Simulation summary

1. CsKAsH (P3m1), keeping the CsKPH lattice: BEEF-vdW (remark: without LO-TO splitting) maximum zone-center phonon frequency (no LO-TO splitting) 1873 cm⁻¹
2. ZrFe4Au (F-43m), (001)-plane biaxial strain: -1.5%, cell clamped out of plane: MACE-MPA-0 (machine-learned potential) (remark: without LO-TO splitting) maximum zone-center phonon frequency (no LO-TO splitting) 235 cm⁻¹
3. ordered Sc2In0.5Al0.5 (P-6m2): LDA (remark: without LO-TO splitting) maximum zone-center phonon frequency (no LO-TO splitting) 292 cm⁻¹
4. TaRh (Cmcm): MACE-MPA-0 (machine-learned potential) (remark: without LO-TO splitting) maximum zone-center phonon frequency (no LO-TO splitting) 172 cm⁻¹
5. MgLu3O (Pm-3m), (111)-plane biaxial strain: +3%, cell clamped out of plane: HSE06 (remark: without LO-TO splitting) maximum zone-center phonon frequency (no LO-TO splitting) 299 cm⁻¹
6. Sr2MgB2O6 (C2/m): PBEsol (remark: without LO-TO splitting) maximum zone-center phonon frequency (no LO-TO splitting) 1261 cm⁻¹
7. SrCdO2 (P3121): PBEsol (remark: without LO-TO splitting) maximum zone-center phonon frequency (no LO-TO splitting) 525 cm⁻¹
8. ordered MgSnP1.5As0.5 (C2): PBEsol (remark: without LO-TO splitting) maximum zone-center phonon frequency (no LO-TO splitting) 353 cm⁻¹
9. ordered Ge0.5Si0.5C (R3m), uniaxial strain ε = -1% along [0001]: PBEsol (remark: without LO-TO splitting) maximum zone-center phonon frequency (no LO-TO splitting) 942 cm⁻¹
10. silicon(IV) selenide (Ibam), under an applied pressure of 6 GPa: r²SCAN+D3(BJ) (remark: without LO-TO splitting) maximum zone-center phonon frequency (no LO-TO splitting) 522 cm⁻¹ [experiment: SiSe2 (bulk chain structure of edge-sharing tetrahedra, Ibam) at ambient pressure: highest zone-centre phonon 515 cm⁻¹ (Raman)]
11. TiV2MoO6 (R3), +2.4% isotropic strain within the (11-20) plane: PET-OMat-S (machine-learned potential) (remark: without LO-TO splitting) maximum zone-center phonon frequency (no LO-TO splitting) 619 cm⁻¹
12. Na2TiSe3 (Imm2): PBEsol (remark: without LO-TO splitting) maximum zone-center phonon frequency (no LO-TO splitting) 372 cm⁻¹